First-principles data

1. zircon-type NbBO₄: a calculation of effective masses (r2SCAN on HSE06's structure, without spin-orbit coupling) m*_DOS,e 7.95 m₀, DOS effective mass md* for holes 3.19 m₀, average hole effective mass 2.00 m₀, minimum interband spacing to the next-higher band over near-edge electron states 0.67 eV, m*e along the lightest axis 4.69 m₀, heaviest principal electron mass 4.85 m₀
2. Zn₂HfO₄ in C2/m, No. 12: B3LYP calculated minimum direct band gap 4.79 eV, calculated Eg^SOC 4.78 eV, density 6.70 g/cm^3, E_hull (compound itself excluded from the hull) 56 meV/atom
3. kesterite Cu2ZnGeS4 in I-4, (213) surface: DFT-r2SCAN (remark: may be polar) E_surf 0.61 J/m2
4. NaCd₃O₄ in Pm3̄m, No. 221, (3 1 0) slab: DFT-r2SCAN E_surf 0.90 J/m2
5. CdI2-type silicon disulfide in P3̄m1, No. 164: evGW0 from r2SCAN evGW0 direct band gap 3.43 eV
6. Pb₂Bi₂Se₄S in P3̄m1, No. 164: Boltzmann equation in r2SCAN+rVV10 r2SCAN BTE coherent share of κ_lat at 300 K 19.00 %, average relative linewidth ⟨Γ/ω⟩ at 300 K from the r2SCAN phonon Boltzmann equation 5.00 %, direction-averaged lattice contribution to the thermal conductivity at 300 K from Boltzmann transport theory at the r2SCAN level 1.29 W m⁻¹ K⁻¹
7. Ag₂HgSiSeS₃ in Cm, No. 8: r2SCANh E_form -0.42 eV/atom
8. CuCd₂GaTe₄ in I4̄2m, No. 121: r2SCAN+rVV10 lattice contribution to the thermal conductivity at 300 K, maximized over direction (Boltzmann equation, r2SCAN functional) 4.53 W m⁻¹ K⁻¹
9. luzonite Ga3AlAs4 in P-43m: G0W0@r2SCAN onset of fast impact ionization (II) by conduction electrons in one-shot GW 5.63 eV, calculated G₀W₀ QP energy gap taken as input to the ionization rates 1.90 eV, onset of fast hole impact ionization (II) in one-shot GW 5.0 eV, electron lifetime τ(Ec + 15 eV) from G_0W_0 0.52 fs [expt.: Ga0.75Al0.25As (alloy, F-43m): band gap 1.81 eV (film, 300 K, direct, reflectivity)]
10. platinum silicide (PtSi) in P2₁3, No. 198: DFT-r2SCAN mean atomic volume 15.0 Å3/atom [expt.: PtSi (Pnma): volume 14.79 Å³/atom (diffraction)]
11. ZnMnSnO₄ in P4₁22, No. 91: r2SCAN+U bulk modulus B 154 GPa
12. schafarzikite-type NiSb₂O₄, (1 1 0) slab: r2SCAN+U+rVV10 E_surf 0.53 J/m2
13. Ca₃MoO₆ in P2₁/c, No. 14: DFT-r2SCAN high-frequency dielectric constant ε∞ (r2SCAN) 4.40
14. Bi₆NpO₁₂ in R3̄, No. 148, temperature: 300: Boltzmann equation in PET-OMat, on a structure that the potential relaxed and DFT didn't (remark: without scattering by spins) average κL at 300 K (MLIP, BTE) 1.36 W m⁻¹ K⁻¹, phonon thermal conductivity in the direction of highest conductivity at 300 K from Boltzmann transport calculations with an ML potential 1.65 W m⁻¹ K⁻¹, MLIP-BTE phonon thermal conductivity at 300 K, minimised over all directions 1.22 W m⁻¹ K⁻¹, ratio of maximum to minimum directional lattice thermal conductivity at 300 K from the Boltzmann transport equation with a machine learning interatomic potential 1.35, MLIP-BTE average κ_lat at 300 K with no isotope scattering 1.37 W m⁻¹ K⁻¹, phonon thermal conductivity along a at 300 K from the BTE with MLIP force constants 1.22 W m⁻¹ K⁻¹
15. BWO (Bi₂WO₆) in Aea2, No. 41: DFT-r2SCAN E_form -1.84 eV/atom [expt.: Bi2WO6 (Pca21): formation enthalpy -1441 kJ/mol (oxide-melt solution calorimetry)]
16. ordered Mg₀.₂₅Hg₀.₇₅S in I4̄2m, No. 121, temperature: 300: DFT-PBEsol phonon thermal conductivity κph in the best heat-conducting direction at 300 K (Boltzmann transport, PBEsol functional) 0.91 W m⁻¹ K⁻¹, average κL at 300 K without isotope scattering (PBEsol, phonon BTE) 0.90 W m⁻¹ K⁻¹, proportion of heat-carrying phonon scattering caused by 4-phonon interactions at 300 K (Peierls-Boltzmann equation, DFT-PBEsol) 42.6 %, thermal-conductivity-weighted median phonon mean free path Λ50 at 300 K (Boltzmann transport, PBEsol) 38.3 nm, lattice thermal conductivity along the a axis at 300 K from the Boltzmann transport equation with the PBEsol functional 0.88 W m⁻¹ K⁻¹, BTE-calculated LTC parallel to the b axis at 300 K using the PBEsol functional 0.88 W m⁻¹ K⁻¹